{"compound": "10H-SiC", "space_group": "P3m1", "experiment": "volume = 10.34 Å³/atom (diffraction)", "method": "r2SCAN", "cell volume per atom [Å3/atom]": 10.3}
{"compound": "monoclinic TaTi2HfN4", "space_group": "P2/m", "method": "PET-OMat-S (machine-learned potential)", "K0 [GPa]": 269}
{"compound": "Ga5AlN6", "space_group": "R3", "system": "-2.4% biaxial strain in the (0001) plane", "method": "HSE06@PBE", "calculated direct band gap [eV]": 3.694}
{"compound": "cubic perovskite SnPbO3", "method": "revPBE", "remark": "doubtful", "hole conductivity effective mass (directional harmonic mean) [m₀]": 1.415}
{"compound": "Hf2ZrSiO8", "space_group": "C222", "method": "r2SCAN", "calculated Eg [eV]": 4.52}
{"compound": "tetragonal Pb2LiCsCl6", "space_group": "P4/mmm", "method": "PBE", "formation energy per atom [eV per atom]": -1.32}
{"compound": "cubic HgRu3C", "space_group": "Pm-3m", "method": "PET-OMat-S (machine-learned potential)", "lowest optical phonon frequency at Γ (imaginary shown as negative) [cm⁻¹]": 69.29}
{"compound": "hexagonal Y2O3", "space_group": "P-3m1", "experiment": "Y2O3 (Ia-3): volume = 14.87 Å³/atom (diffraction)", "method": "PBE", "cell volume per atom [Å3/atom]": 13.7}